Within HSE06, ordered Sn₀.₁Ge₀.₁Si₀.₈ in R3m (+0.75% biaxial strain in the (0001) plane) (remark: doubtful: the step to a band edge, which was taken from another method's bands, may not hold here) is found to have a calculated E_g (direct) of 0.928 eV.

Si₇C₃Ge₄ in Imm2 was studied in PBEsol, where its density of states N(E) averaged over approximately E_F ± 0.4 eV equals 0.121 states/eV per atom.

Within LDA, Ta₂O₅ in Pmm2 (+1.6% biaxial strain in the (001) plane) is found to have a calculated E_g (direct) of 2.471 eV. When unstrained Ta2O5 (Amm2) is measured, the band gap is 4.0 eV (powder, diffuse reflectance).

Within PBE, NiSe in P4₂/mmc is found to have a frequency of the lowest Γ-point optical mode (negative values denote imaginary frequencies) of 145.4 cm^-1.

TaNb₂VC₃ in R3m was studied in PBEsol (remark: doubtful: it includes the strain energy of another functional's geometry), where its ΔE_f equals -0.60 eV/atom.

SiS₂ in P6₃/mmc was studied in PBE+D3(BJ), where its ΔE_f equals -0.26 eV/atom. As measured, SiS2 (Ibam) has a formation enthalpy of -250.6 kJ/mol (298 K).

Au4CuAgSn6 in P3m1 was studied in PBE+D3(BJ), where its density of states N(E) averaged over approximately E_F ± 0.4 eV equals 0.338 states/eV per atom.

Within PBEsol, a freestanding sheet of GeSb₂SeTe₃ (remark: doubtful) is found to have an EA of 4.81 eV.

Li₂SbNbO₆ in R3̄ (+1.5% uniaxial strain along [0001]) was studied in GW (G₀W₀@PBE), where its calculated E_g (direct) equals 4.925 eV.

TiGeO₄ in Cmmm (-0.5% biaxial strain in the (010) plane) was studied in PBEsol, where its maximum first-shell O–neighbour separation r_max equals 1.987 Å and its strain perpendicular to the (010) plane equals 0.107 %.

Within PBEsol, NbTi₂SnO₈ in Imm2 is found to have a largest atomic spin magnetic moment of 0.000 μ_B.

TiPbS₂Se₂ in P3m1 was studied in rev-vdW-DF2, where its theoretical density equals 5.684 g/cm3, its avg. NN distance r_NN equals 2.615 Å, its lattice constant a equals 3.684 Å, its lattice parameter c equals 11.86 Å and its average distance from the Pb site to its 6 nearest neighbors equals 2.734 Å.

TeMoO6 in P4mm (on the lattice of WMoO6) was studied in rSCAN, where its calculated bandgap equals 0.69 eV.

Within PBE, Ge₃SSeTe in Imm2 is found to have a volume of 24.2 Å³ per atom.

Within PBEsol, Li₂Cr₃TeO₈ in R3̄m (+2.25% biaxial strain in the (10-10) plane) is found to have a largest atomic spin magnetic moment of 2.675 μ_B, an E_strained − E_unstrained of 7.740 meV atom⁻¹ and an average in-plane normal stress (+ tensile, − compressive) of 5.246 GPa.

HfS2 in Pa-3 was studied in PBE, where its calculated bandgap equals 0.53 eV. Experiment gives HfS2 (P-3m1) a band gap of 1.96 eV (n-type).